Computed values

| Formula | Space group | Case | measured | Theory | Remark | Result |
|---|---|---|---|---|---|---|
| GeHf2C3 | P3m1 | - | - | r2SCAN meta-GGA | doubtful | average high-frequency dielectric constant 11.42; isotropically averaged refractive index n(λ → ∞) 3.380 |
| GaAl4As2Bi3 | I-4m2 | - | - | r2SCAN meta-GGA | - | hole effective mass m_h* harmonically averaged over directions 0.068 m_0; isotropic shear modulus μ (Hill approximation) 31.78 GPa; VRH Young's modulus 79.76 GPa; second-order elastic constant C11 103.7 GPa; second-order elastic constant C12 19.82 GPa |
| BiBa4AsO8 | Cmmm | uniaxially strained by -1.5% along [100] | - | r2SCAN+D3(BJ)+SOC | - | E_strained − E_unstrained 1.602 meV/atom; uniaxial stress σ (positive in tension) -2.082 GPa |
| TaNa2RbSe4 | I-42m | pressure: 8 GPa | - | r2SCAN meta-GGA | - | calculated band-gap energy 2.16 eV |
| Li3BiS4 | I-42m | - | - | HSE06 hybrid DFT | - | cell volume per atom 22.4 Å³ per atom |
| rutile-type IrO2 | - | - | volume = 10.68 Å³/atom (diffraction) | optB88-vdW | - | cell volume per atom 11.0 Å³ per atom |
| ordered BaRhSi2.5Ge0.5 | Amm2 | - | - | MACE-MPA-0 (machine-learned potential) | - | polycrystalline transverse sound velocity 2.715 km s⁻¹; Debye temperature Θ_D from the average sound velocity 331.6 K |
| Ni2PtHf | P4/mmm | - | - | HSE12s | - | cell volume per atom 13.8 Å³ per atom |